formula, space group, experimental value, functional, volume per atom [A^3/atom]
Sn4SSe2Te, Pmmm, -, PBE, 28
paraelectric LiTaO₃, -, LiTaO3 (R3c): volume 10.56 Å³/atom (diffraction), SevenNet-0 (machine-learned potential), 11
Cu1 O1, "P4₂/mmc, no. 131", Cu1 O1 (C2/c): volume 10.13 Å³/atom (diffraction), CHGNet 0.3.0 (machine-learned potential), 11
Al1 As2 Ga4 P2 Sb1, "Cm, no. 8", -, GFN1-xTB (tight binding), 24
Cu5 Ir1, "C2/m, no. 12", -, PBEsol, 12
TaNbW2S2O6, Cm, -, PBE, 13
P1 Ru1 Sc1, "P6̄2m, no. 189", -, LDA, 14
C4 Nb1 W3, "Imm2, no. 44", -, PBE, 11
Ag3 Cl1 S3 Te1, "R3m, no. 160", -, PET-OMat-S+D3(BJ) (machine-learned potential), 24
Al1 As2 Ga1, "P3m1, no. 156", -, PBEsol, 23
Ge3 O4 Zn1, "Pmm2, no. 25", -, rVV10, 16
Be2CdZnTe3Se, Cm, -, revPBE+D3, 25
Cr1 N2 Ta1, "P6̄m2, no. 187", -, PET-OMat-S (machine-learned potential), 10
metacinnabar (HgS), -, volume 25.05 Å³/atom (diffraction), r2SCAN, 26
normal spinel Mg₂SnO₄, "Fd3̄m, no. 227", -, MACE-MPA-0 (machine-learned potential), 12
O4 S1 Te1 Zn6, "Cm, no. 8", -, MACE-MPA-0 (machine-learned potential), 15
LuF3, P-3m1, -, PET-OMAD-S (machine-learned potential), 14
Al2 B1 In1 P2 Sb2, "Pmm2, no. 25", -, SevenNet-0 (machine-learned potential), 23
Ta3 Ti1, "Fm3̄m, no. 225", -, EAM (force field), 18
Ag2 As1 Na1 P1 Sc1, "P321, no. 150", -, PBE, 19
In1 O3 Y1, "R32, no. 155", In1 O3 Y1 (P63cm): volume 13.86 Å³/atom (diffraction), MACE-MPA-0+D3(BJ) (machine-learned potential), 14
Ge1 O4 Zr1, "I4₁/a, no. 88", volume 10.41 Å³/atom (diffraction), MACE-MPA-0+D3(BJ) (machine-learned potential), 11
Al1 Ga3 In1 P5, "R3m, no. 160", -, PBEsol, 21
C6 Hf5 Nb1, "C2/m, no. 12", -, PET-MAD-S 1.6 (machine-learned potential), 12